Computed values

| crystal | space group | case | theory | remark | result | experimental value |
|---|---|---|---|---|---|---|
| zinc-blende AgBr | - | - | DFT-PBEsol | - | density 5.363 g/cm³; mean distance to the nearest neighbour 2.663 Å; lattice constant a 6.150 Å; mean distance from the Ag site to its 4 nearest neighbours 2.663 Å | AgBr (cubic, Fm-3m): density = 6473 kg/m³ (293 K) |
| Si₃As₃N | P6₃/m, hexagonal | (0001)-plane biaxial strain: +1.5% | mBJ | - | calculated band gap 0.62 eV | - |
| FeCoPt | I4mm, tetragonal | - | PET-OMat-S (machine-learned potential) | - | lowest optical phonon at the zone centre (negative if imaginary) 115.4 cm⁻¹ | - |
| orthorhombic YAlO₃ | - | - | DFT-PBE | - | calculated band gap 5.64 eV | - |
| defect chalcopyrite ZnAl₂Se₄ | - | uniaxial strain ∥ [001]: -1% | DFT-PBE | - | hole mass (harmonic mean over directions) 0.430 m_e; energy relative to the unstrained cell 0.303 meV/atom; uniaxial stress, positive in tension -0.390 GPa | - |
| Mg₂SSe | P3m1, trigonal | - | DFT-PBE | - | static dielectric constant 7.1 | - |
| Cu2AsF | P-4m2 | - | revPBE | - | formation energy -0.38 eV/atom | - |
| Bi₃Sb | R3m, rhombohedral | under biaxial strain of +1.5% in the (0001) plane, other dimensions fixed | PBEsol+D3(BJ) | without LO-TO splitting | highest zone-center phonon 129 cm-1 | - |
| WMo3S8 | P-6m2 | - | TASK | doubtful | electron effective mass 0.68 m_e | - |
| FeAlBO4 | Pnma | - | PBE+U | - | largest spin moment on one atom 3.750 μB | - |
| beta-NaS | - | (0001)-plane biaxial strain: +1% | DFT-PBEsol | - | electron effective mass 0.51 m_e | - |
| A15 V₃Au | Pm3̄n, cubic | - | vdW-DF-cx | - | volume 14.1 Å³/atom | V3Au (Pm-3m): volume = 15.57 Å³/atom (diffraction) |
| GeSi₂ | I4̄m2, tetragonal | +2% strain along [001], no Poisson relaxation | DFT-PBE | - | calculated smallest direct gap 0.706 eV | - |
| FeVN₂ | R3̄m, rhombohedral | - | MACE-MPA-0 (machine-learned potential) | doubtful: it relaxed to a cell whose proportions differ from the given one's by over 8% | shear modulus (Hill average) 46.79 GPa; Young's modulus (Hill average) 132.7 GPa; elastic constant C11 329.8 GPa; elastic constant C12 263.9 GPa; elastic constant C13 231.3 GPa; elastic constant C33 315.9 GPa | - |
| PtAgCu₄ | Cm, monoclinic | - | DFT-PBE | - | density of states within about 0.2 eV of the Fermi level 0.321 states/eV per atom | - |
| CuI₂ | P4/mmm, tetragonal | - | PBE+D3(BJ) | doubtful | density of states within about 0.2 eV of the Fermi level 0.570 states/eV per atom | - |
| Cd₂SeTe | R3m, rhombohedral | under biaxial strain of +3% in the (0001) plane, other dimensions fixed | DFT-PBEsol | - | lowest optical phonon at the zone centre (negative if imaginary) 34.53 cm⁻¹ | - |
| YSe | Fm3̄m, cubic | fixed YS cell | SCAN | - | density of states within about 0.2 eV of the Fermi level 0.419 states/eV per atom; mean Fermi velocity 9.789 10⁵ m/s | - |
| rhombohedral Sb | R-3m | +2% biaxial strain in the (0001) plane | DFT (r2SCAN) | - | volume 32.0 Å³/atom | unstrained Sb (R-3m): volume = 30.14 Å³/atom (diffraction) |
| CsPbF₃ | Pm3̄m, cubic | fixed CsCaF₃ cell | DFT-PBEsol | - | calculated band gap 1.38 eV | - |
| Be₄TeO₇ | F4̄3m, cubic | at 6 GPa | DFT-PBEsol | - | static dielectric constant 7.1 | - |
| K₂CuBiBr₆ | Fm3̄m, cubic | - | hybrid DFT (HSE06) | - | calculated band gap 1.60 eV | - |
| Ge9Si | I-4m2 | +2.25% shear strain between [001] and [110] | DFT-PBE | - | energy relative to the unstrained cell 2.063 meV/atom; shear stress 1.248 GPa | - |
| Zr2Al | I4/mcm | - | EAM (force field) | doubtful: it relaxed to a cell whose proportions differ from the given one's by over 8% | volume 21.4 Å³/atom | - |
| InGaS₃ | R3c, rhombohedral | - | HSE06@PBE | doubtful: the step to a band edge, which was taken from another method's bands, may not hold here | calculated smallest direct gap 1.080 eV | InGaS3 (P61): band gap = 2.73 eV (imaging spectroscopic ellipsometry) |
| ScAlNb2O8 | C222 | +3.6% biaxial strain in the (010) plane | DFT (LDA) | - | calculated band gap 1.82 eV | - |
| Zr2Ti3N5 | C2/m | - | WC | - | calculated band gap 0.00 eV | - |
| Ga₆P₅As | P4̄m2, tetragonal | +1% strain along [100], no Poisson relaxation | GFN1-xTB (tight binding) | - | energy relative to the unstrained cell 0.857 meV/atom; uniaxial stress, positive in tension 1.196 GPa | - |
| Ag2InAlSe4 | Aem2 | - | PBE+D3(BJ) | doubtful: it includes the strain energy of another functional's geometry | energy relative to the I-4 order 33.78 meV/atom | - |
| Ta₃VO₁₀ | Pm, monoclinic | (001)-plane biaxial strain: +2.4% | PET-OMat-S (machine-learned potential) | - | energy relative to the unstrained cell 12.80 meV/atom; mean in-plane stress, positive in tension 5.408 GPa | - |
| Cu₂InGaO₄ | P3̄m1, trigonal | strained +1.12% in shear between [11̄00] and [0001] | GW (G₀W₀@PBE) | - | calculated band gap 1.62 eV | - |
| CuMnSeTe | R3m | - | PET-OMat-S (machine-learned potential) | not the ground state | formation energy -0.15 eV/atom | - |